Simulation summary

BaNaP [P4/nmm] by vdW-DF3-opt2 → atomic volume 28.0 Å3/atom; vs observed: BaNaP (P-62m): volume 28.37 Å³/atom (diffraction)
L12 Ni₃Pt [Pm3̄m] by rSCAN → ΔEf -0.09 eV/atom